Simulation summary

According to r2SCAN, Ta₄CoSi (I422) has an atomic volume of 15.7 Å3/atom.
At the r2SCAN level, Mn2Nb5 (R-3m) shows a mean density of states in a window of roughly ±0.2 eV centred on EF of 0.763 states/eV per atom.
At the HISS level, ZnAl₄As₄S (R3m) (under biaxial strain of +2.4% in the (0001) plane, other dimensions fixed) shows a calculated Eg of 2.55 eV.
According to TPSS, CaAu₂Sn₂ (P2₁/m) (remark: doubtful: it includes the strain energy of another functional's geometry) has a ΔEf of -0.48 eV/atom.
At the PET-MAD-S 1.6 (machine-learned potential) level, CSi3 (P3m1) shows a frequency of the lowest Γ-point optical mode (negative values denote imaginary frequencies) of 78.20 cm^-1.
At the PBEsol level, Rb₄ZnAs₂ (R3̄m) shows a bulk modulus B0 of 15 GPa.
At the HSE06+BSE level, ScAlCl₆ (C2) (constrained to the YAlCl₆ lattice) shows a binding energy of the first direct exciton of 1.538 eV, an EX (lowest bright state) of 3.780 eV and a refractive index n at 589 nm with electron-hole interaction of 1.941.
According to HSE06, Ga2NSb (Pmc21) (-1.2% uniaxial strain along [100]) has an atomic volume of 18.6 Å3/atom.
According to r2SCAN, HfO₂ (hafnia) (Pmn2₁) (remark: without LO-TO splitting) has a top zone-centre optical mode of 691 cm^-1. In experiments on HfO2 (P21/c), the highest zone-centre phonon is 773 cm⁻¹ (Raman scattering).
According to PBEsol, ZrTiGe₂Si₂ (C2/m) has a ΔEf of -0.40 eV/atom.
According to HSE06, Ga₃BSb₄ (R3m) has a calculated Eg of 0.00 eV.
At the PET-OMat-S (machine-learned potential) level, Rb₂CrH₅ (P4/mmm) (remark: not the ground state) shows a ΔEf of -0.12 eV/atom.